{"formula": "yttrium(III) bromide", "sg": "C2/m", "xc": "BEEF-vdW", "calculated smallest direct gap [eV]": 3.747}
{"formula": "YGa3Al2N6", "sg": "P-4m2", "case": "on the lattice of ScGa3Al2N6", "xc": "HSE06 hybrid DFT", "calculated smallest direct gap [eV]": 3.082}
{"formula": "Ag3NaSe4Zr", "sg": "P-43m", "case": "under biaxial strain of -2% in the (111) plane", "xc": "optB88-vdW", "calculated smallest direct gap [eV]": 1.472}
{"formula": "BeZn3Se2Te2", "sg": "Pmm2", "xc": "HISS+SOC", "calculated smallest direct gap [eV]": 2.513}
{"formula": "delafossite CuO2Sc", "sg": "R-3m", "xc": "AK13", "calculated smallest direct gap [eV]": 2.709, "expt.": "optical gap 3.88 eV (3-layer polytype, powder, UV-vis absorption spectra)"}
{"formula": "sodium bismuth sulfide", "sg": "R-3m", "case": "using the NaDyS2 cell parameters", "xc": "r2SCAN meta-GGA", "calculated smallest direct gap [eV]": 1.958, "expt.": "NaBiS2 (alloy, Fm-3m): band gap 1.4 eV (nanostructure, optical absorption)"}
{"formula": "GeO4Si", "sg": "I41md", "xc": "PBE0", "calculated smallest direct gap [eV]": 6.008}
{"formula": "As2SSe2", "sg": "R-3m", "case": "under biaxial strain of -1.5% in the (0001) plane", "xc": "HSE06+D3(BJ)", "calculated smallest direct gap [eV]": 0.866}